FeRuTi2O6 (R3, #146); PBEsol; lattice constant a: 4.781 Å; lattice constant c: 14.50 Å; density: 6.051 g/cm³; mean distance to the nearest neighbour: 1.934 Å; shortest distance from Ru to its first shell of neighbours: 2.032 Å; longest distance from Ru to its first shell of neighbours: 2.085 Å
GaAlSe3 (C2/m), +2% biaxial strain in the (001) plane; PBE; lattice constant a: 16.77 Å; lattice constant b: 3.935 Å; lattice constant c: 7.414 Å; density: 4.652 g/cm³; mean distance to the nearest neighbour: 2.488 Å; shortest distance from Al to its first shell of neighbours: 2.558 Å
Ti2LaKO6 (Amm2, #38); PBE; lattice constant a: 7.857 Å; lattice constant b: 5.585 Å; lattice constant c: 5.606 Å; density: 4.992 g/cm³; mean distance to the nearest neighbour: 2.063 Å; shortest distance from La to its first shell of neighbours: 2.601 Å
W2ZnCdO8 (P2, #3); PBE; lattice constant a: 4.910 Å; lattice constant b: 5.973 Å; lattice constant c: 5.050 Å; density: 7.553 g/cm³; mean distance to the nearest neighbour: 1.906 Å; β of the conventional cell: 91.15 °
SnHf2SiO8 (I-4m2, #119), -3% biaxial strain in the (001) plane; PBE; lattice constant a: 6.545 Å; lattice constant c: 6.555 Å; density: 7.473 g/cm³; mean distance to the nearest neighbour: 1.833 Å; shortest distance from Si to its first shell of neighbours: 1.653 Å; longest distance from Si to its first shell of neighbours: 1.653 Å
In4C2Sn (R3m, #160), +4.5% biaxial strain in the (0001) plane; rev-vdW-DF2; lattice constant a: 3.751 Å; lattice constant c: 39.89 Å; density: 6.169 g/cm³; mean distance to the nearest neighbour: 2.535 Å; shortest distance from Sn to its first shell of neighbours: 2.919 Å; longest distance from Sn to its first shell of neighbours: 2.919 Å
WMoO6 (P4mm, #99); r²SCAN; lattice constant a: 5.296 Å; lattice constant c: 4.013 Å; density: 5.545 g/cm³; mean distance to the nearest neighbour: 1.811 Å; shortest distance from O to its first shell of neighbours: 1.707 Å; longest distance from O to its first shell of neighbours: 1.900 Å
Sr2HgB2O6 (R-3m), -3% biaxial strain in the (0001) plane; r²SCAN; lattice constant a: 5.108 Å; lattice constant c: 18.57 Å; density: 5.859 g/cm³; mean distance to the nearest neighbour: 1.687 Å; shortest distance from B to its first shell of neighbours: 1.373 Å; longest distance from B to its first shell of neighbours: 1.373 Å
VBaSe3 (P63/mmc, #194), no spin; PBEsol; lattice constant a: 6.928 Å; lattice constant c: 5.661 Å; density: 6.002 g/cm³; mean distance to the nearest neighbour: 2.678 Å; vs lab value: VBaSe3 (P63/mmc): a = 6.999, c = 5.862 Å (295 K)
Au3Sn (P-6m2), at 5 GPa; LDA; lattice constant a: 2.969 Å; lattice constant c: 9.374 Å; density: 16.47 g/cm³; mean distance to the nearest neighbour: 2.872 Å; shortest distance from Sn to its first shell of neighbours: 2.967 Å; longest distance from Sn to its first shell of neighbours: 2.969 Å
VZr11O24 (Pmm2, #25), +2% biaxial strain in the (001) plane; PBE; lattice constant a: 7.408 Å; lattice constant b: 10.96 Å; lattice constant c: 5.220 Å; density: 5.636 g/cm³; mean distance to the nearest neighbour: 2.053 Å; shortest distance from O to its first shell of neighbours: 1.841 Å
GeSc2TiO6 (R3, #146), +2% biaxial strain in the (0001) plane; LDA; lattice constant a: 5.341 Å; lattice constant c: 13.97 Å; density: 4.423 g/cm³; mean distance to the nearest neighbour: 1.998 Å; shortest distance from O to its first shell of neighbours: 1.889 Å; longest distance from O to its first shell of neighbours: 2.170 Å
Zr2ScLi (Pmm2, #25), at 6 GPa; PBEsol; lattice constant a: 3.049 Å; lattice constant b: 5.189 Å; lattice constant c: 4.945 Å; density: 4.973 g/cm³; mean distance to the nearest neighbour: 2.879 Å; mean distance from the Sc site to its 12 nearest neighbours: 3.041 Å
In2ZnSiO6 (I4/m, #87); LDA; lattice constant a: 5.323 Å; lattice constant c: 7.066 Å; density: 6.952 g/cm³; mean distance to the nearest neighbour: 1.852 Å
Ge2Bi2Te5 (R3m, #160); rev-vdW-DF2; lattice constant a: 4.288 Å; lattice constant c: 53.96 Å; density: 6.966 g/cm³; mean distance to the nearest neighbour: 2.989 Å; shortest distance from Te to its first shell of neighbours: 2.847 Å; longest distance from Te to its first shell of neighbours: 3.289 Å; vs lab value: Ge2Bi2Te5 (trigonal, P-3m1): density = 7.17 g/cm³ (293 K, from X-ray cell)
MgZnSe2 (P63mc); LDA; lattice constant a: 4.042 Å; lattice constant c: 13.29 Å; density: 4.373 g/cm³; mean distance to the nearest neighbour: 2.448 Å; shortest distance from Se to its first shell of neighbours: 2.417 Å; longest distance from Se to its first shell of neighbours: 2.554 Å